Calculated properties

1. CdCu5O6 (space group Cm, No. 8): MACE-MPA-0 (machine-learned potential) volume 12 Å³ per atom
2. simple cubic arsenic: PET-OMat-S (machine-learned potential) volume 20 Å³ per atom [lab value: As (R-3m): volume 21.30 Å³/atom (4 K, diffraction)]
3. MgGeN2 (space group P3m1): MS2 volume 12 Å³ per atom
4. HfTi4S3Se7 (space group P3m1), -2.4% biaxial strain in the (0001) plane: PBE+D3(BJ) volume 20 Å³ per atom